Calculated properties

Within rev-vdW-DF2, Ge2Si (space group I-4m2, No. 119) ((110)-plane biaxial strain: +1%) is found to have a direction-averaged hole mass mh (harmonic mean) of 0.071 m_e, a strain energy per atom of 1.843 meV atom⁻¹ and a mean in-plane stress (negative in compression) of 1.283 GPa. Within PBEsol, ordered NiIn1.5Al0.5 (space group Cmmm, No. 65) (at the lattice parameters of Pt2In3Al) is found to have an avg. NN distance rNN of 2.615 Å and an average nearest-neighbor distance at the 8-coordinate Ni site of 2.713 Å. Within HSEsol, Ca2HfRuO6 (space group P4/mmm, No. 123) (remark: doubtful) is found to have a magnetic moment per atom of 0.2 μB/atom. Within PBEsol, Sr2ZrPbO6 (space group I4/m) is found to have a calculated lowest direct bandgap of 2.313 eV. Within PET-MAD-S 1.6 (machine-learned potential), ordered Ga0.875Al0.125Sb (space group Pmm2, No. 25) is found to have a bulk modulus K of 49 GPa. Within HSE06, a two-dimensional (2D) nanosheet of HfSSe (at the lattice parameters of PtSSe) is found to have an EA of 4.8 eV. YH2Cl (space group P6/mmm, No. 191) was studied in PBE, where its E_form equals -1.1 eV per atom. ScSn2VO6 (space group P4/mmm, No. 123) was studied in PBE, where its E_form equals -1.9 eV per atom. Within SevenNet-l3i5 (machine-learned potential), HfGeSi2O8 (space group I-4m2, No. 119) is found to have a V/N of 10 A^3/atom. Within PBEsol, ordered PtSi0.5Ge0.5 (space group Pmc21, No. 26) (at the lattice parameters of Ni2SiGe) is found to have an avg. NN distance rNN of 2.337 Å and an average nearest-neighbor distance at the 10-coordinate Pt site of 2.510 Å. Within r2SCAN, a sheet of ZrTiSe2Te2 (+0.75% biaxial strain in its plane) (remark: doubtful) is found to have a work function Φ of 5.0 eV. Within PBEsol, HfTi3O8 (space group Pmmm) (+1.6% uniaxial strain along [010], other dimensions held) is found to have a strain energy per atom of 3.551 meV atom⁻¹ and a longitudinal stress in uniaxial tension (+) or compression (−) of 6.954 GPa. Within PET-OMat-S (machine-learned potential), ordered W0.75Mo0.25O3 (space group P4mm, No. 99) ((001)-plane biaxial strain: +1%) is found to have a strain energy per atom of 4.013 meV atom⁻¹ and a mean in-plane stress (negative in compression) of 4.546 GPa. ordered SnTe0.5S0.5 (space group P4/mmm, No. 123) was studied in PBEsol, where its Voigt–Reuss–Hill shear modulus equals 30.18 GPa, its aggregate Young's modulus Y (VRH) equals 76.20 GPa, its elastic stiffness constant C11 equals 93.54 GPa, its elastic stiffness constant C12 equals 58.63 GPa, its elastic stiffness constant C13 equals 8.58 GPa and its elastic stiffness constant C33 equals 141.9 GPa. Within PBEsol, HfSiC2 (space group R3m, No. 160) (+3% (0001) biaxial strain, out-of-plane dimension fixed) is found to have an avg. NN distance rNN of 2.001 Å, a shortest Hf–neighbor distance in the first coordination shell of 2.114 Å and a maximum first-shell bond length around hafnium of 2.228 Å. Within SevenNet-l3i5 (machine-learned potential), ordered Sn1.5Ge1.5N4 (space group P-6, No. 174) ((0001)-plane biaxial strain: -3%) is found to have a strain energy per atom of 19.12 meV atom⁻¹ and a mean in-plane stress (negative in compression) of -6.764 GPa. PbSnO2 (space group I-4m2) was studied in LDA (remark: doubtful: it includes the strain energy of another functional's geometry), where its relative energy vs. Pmma ordering equals -2.307 meV atom⁻¹. PdAs (space group Cmc21, No. 36) was studied in vdW-DF2, where its E_form equals -0.1 eV per atom. Within PBEsol, full-Heusler CrRu2Si (remark: not the ground state) is found to have a mean Fermi velocity ⟨vF⟩ of 1.290 10⁵ m/s and a maximum local spin moment of 1.978 μB. YAl5N6 (space group P-3m1, No. 164) (under 8 GPa) was studied in r2SCAN, where its calculated E_gap equals 0.5 eV. Within PBEsol, bismuth antimonide (space group R3m, No. 160) (+4.5% (11-20) biaxial strain, out-of-plane dimension fixed) is found to have a lowest zone-center optical phonon frequency (negative if imaginary) of 84.45 cm^-1. Within PBE, MgZn5O6 (space group R3) (at 2 GPa) is found to have a calculated lowest direct bandgap of 1.190 eV. Within PBEsol+D3(BJ), face-centered cubic elemental magnesium is found to have a D(E) averaged from about 0.2 eV below to about 0.2 eV above EF of 0.463 states/eV per atom. Sr4TiCr2O10 (space group Imm2, No. 44) was studied in PBE+U, where its V/N equals 13 A^3/atom. In2GaB3N6 (space group Cm, No. 8) was studied in PET-MAD-S 1.6 (machine-learned potential), where its V/N equals 10 A^3/atom. Cu2FeGeS4 (space group I-42m, No. 121) was studied in PBE+rVV10L (remark: doubtful: it includes the strain energy of another functional's geometry), where its E_form equals -0.4 eV per atom. Within PBE+U, Ba3VRhO6 (space group C2/c, No. 15) is found to have a maximum local spin moment of 1.860 μB. Within PBEsol, wurtzite gallium monoarsenide (space group P63mc, No. 186) ((0001)-plane biaxial strain: +1.5%) is found to have a lowest zone-center optical phonon frequency (negative if imaginary) of 53.30 cm^-1. Within PBEsol, Fe2CoNi (space group Cm) is found to have a magnetic moment per atom of 1.9 μB/atom. Within PBE, CuPt-ordered GaP0.5As0.5 (+3% strain along the [0001] axis, no transverse cell relaxation) is found to have a calculated E_gap of 0.4 eV. Measurements on unstrained GaP0.5As0.5 (alloy, F-43m) find a band gap of 2.0 eV (300 K). Within PBEsol, MgAlCH (space group P4/mmm, No. 123) (uniaxial strain ε = +1.5% along [110]) is found to have a V/N of 10 A^3/atom. LuReNiAl (space group F-43m, No. 216) ((001)-plane biaxial strain: +3.6%) was studied in PET-MAD-S 1.6 (machine-learned potential), where its V/N equals 16 A^3/atom.